DFT results

According to r2SCAN meta-GGA, AlB2-type TaB2 [P6/mmm] (uniaxially strained by +1.2% along [11-20]) (remark: without LO-TO splitting) has a highest zone-center phonon frequency of 801 cm⁻¹.
According to r2SCAN meta-GGA, CdHgZn2Te4 [Cm] has a lattice constant a of 14.94 Å, a lattice constant b of 4.476 Å, a lattice constant c of 7.746 Å, a density of 6.213 g/cm³, a mean distance to the nearest neighbour of 2.698 Å and a β of the conventional cell of 99.97 °.
According to rev-vdW-DF2, CO2 [P42/mnm] (input structure in space group P42/mnm) has a formation energy of -1.38 eV per atom.
According to DFT (PBEsol), Sc2BiSe [R3m] has a density of states within about 0.2 eV of the Fermi level of 0.707 states/eV per atom and a mean Fermi velocity of 3.226 10⁵ m/s.
According to rSCAN, Ta3Nb2Rh [P4/mmm] has a density of states within about 0.2 eV of the Fermi level of 0.805 states/eV per atom.
At the PET-MAD-S 1.6 (machine-learned potential) level, Li2CaAg2P2 [R-3m] ((10-10)-plane biaxial strain: -2.4%) shows a volume of 16.9 Å³ per atom.
According to r2SCAN meta-GGA, SnSi8C [R3m] (uniaxially strained by -1.6% along [11-20]) has a volume of 19.3 Å³ per atom.
At the HSE06 hybrid DFT level, Bi8Te3 [R-3m] (under an applied pressure of 2 GPa) shows a theoretical band gap of 0.00 eV.
At the DFT-LDA level, IrCuAl6 [P-6m2] (remark: doubtful: it includes the strain energy of another functional's geometry) shows a formation energy of -0.30 eV per atom.
At the DFT (PBEsol) level, Mg2LaSbO6 [R3] shows an elastic constant C13 of 66.00 GPa, an elastic constant C33 of 180.7 GPa, an elastic constant C44 of 59.24 GPa, a Poisson's ratio (Hill average) of 0.280, a longitudinal speed of sound in a polycrystal of 6.075 km/s and a transverse speed of sound in a polycrystal of 3.356 km/s.
At the HSE06 hybrid DFT level, BaSrCdP2 [Cmc21] (constrained to the BaSrZnP2 lattice) shows a theoretical band gap of 1.64 eV.
At the PET-OMAD-S (machine-learned potential) level, TaAs [Pnma] shows a volume of 17.4 Å³ per atom.
According to r2SCAN+D3(BJ), ZrTiSe2Te2 [P3m1] (at 3 GPa) has a lattice constant a of 3.709 Å, a lattice constant c of 12.29 Å, a density of 6.263 g/cm³, a mean distance to the nearest neighbour of 2.667 Å, a shortest distance from Ti to its first shell of neighbours of 2.535 Å and a longest distance from Ti to its first shell of neighbours of 2.773 Å.
According to HSE06 hybrid DFT, Ta7Co [Pm-3] has a theoretical band gap of 0.00 eV.
According to DFT-LDA, Sb2S2Se [R-3m] (remark: doubtful: it relaxed to a cell whose proportions differ from the given one's by over 8%) has a volume of 23.9 Å³ per atom.
According to PET-OMat-S (machine-learned potential), Ta2Ru [C2/m] (uniaxially strained by +2.4% along [100]) has an energy relative to the unstrained cell of 5.534 meV/atom and a uniaxial stress, positive in tension of 4.319 GPa.
According to r2SCAN+rVV10, HfSn2Se6 [C2/m] has a mean distance from the Sn site to its 6 nearest neighbours of 2.714 Å.
As measured, C6H4BCl3N2Se (C2/m) at ambient pressure has a volume of 14.43 Å³/atom (296 K, diffraction). At the rVV10 level, C6H4BCl3N2Se [C2/m] (under an applied pressure of 1.5 GPa) shows a volume of 13.0 Å³ per atom.
At the r2SCAN+D3(BJ) level, SnPt4S7Se3 [P3m1] shows a formation energy of -0.48 eV per atom.
At the LDA+U level, DyAgCu4 [F-43m] (remark: doubtful: the run may have ended in a false, metastable or unconverged electronic or spin state) shows a density of states within about 0.2 eV of the Fermi level of 1.150 states/eV per atom, a spin polarisation near the Fermi level of -47.15 % and a largest spin moment on one atom of 4.421 μB.
According to DFT (PBEsol), SnPbCd6Se6Te2 [Pm] (constrained to the SnPbGe6Se6Te2 lattice) has a density of states within about 0.4 eV of the Fermi level of 0.147 states/eV per atom.
At the DFT (PBEsol) level, Au2CuSnTe4 [I-42m] shows a volume of 29.6 Å³ per atom.
At the HSE06 hybrid DFT level, Ba2SnTe3 [C2/c] shows a theoretical band gap of 2.26 eV.
Experiment gives CdS (P63mc) a band gap of 2.4 eV (bulk). At the DFT (PBEsol) level, CdS [P3121] (remark: doubtful) shows a theoretical smallest direct gap of 0.944 eV.
At the DFT (PBEsol) level, VPd5Te [P4/mmm] (uniaxially strained by +0.75% along [001]) shows a theoretical band gap of 0.00 eV.
At the PET-OMat-S (machine-learned potential) level, Cr5Ir [P4/mmm] shows a lowest optical phonon at the zone centre (negative if imaginary) of 98.53 cm⁻¹.
At the DFT (PBEsol) level, Al7GaP2As6 [Pmm2] shows a theoretical smallest direct gap of 1.275 eV.
According to DFT (PBEsol), GaAl5P6 [P31m] (uniaxially strained by -0.5% along [11-20]) has a lowest optical phonon at the zone centre (negative if imaginary) of 91.82 cm⁻¹, a mean electronic relative permittivity of 8.732 and a long-wavelength refractive index (mean over directions) of 2.955.
At the SOGGA11 level, Pt2Ni [P-3m1] shows a net magnetic moment of 0.47 μB per atom.
At the DFT (PBEsol) level, Mo15Sn2Se19 [R-3c] (-3% biaxial strain in the (0001) plane, other dimensions held) (remark: without LO-TO splitting) shows a highest zone-center phonon frequency of 321 cm⁻¹.
At the r2SCAN meta-GGA level, TaMn2B [Cmcm] shows a density of 11.53 g/cm³, a mean distance to the nearest neighbour of 2.177 Å, a lattice constant a of 2.955 Å, a lattice constant b of 8.827 Å, a lattice constant c of 6.661 Å and a mean distance from the Mn site to its first shell of neighbours of 2.135 Å.
Experiment gives Si2CN4 (Aea2) a = 5.44, b = 13.58, c = 4.81 Å (powder, diffraction, on the paper's own axes). According to HSE06 hybrid DFT, Si2CN4 [Aea2] has a lattice constant a of 5.481 Å, a lattice constant b of 13.90 Å, a lattice constant c of 4.854 Å, a density of 2.231 g/cm³ and a mean distance to the nearest neighbour of 1.488 Å.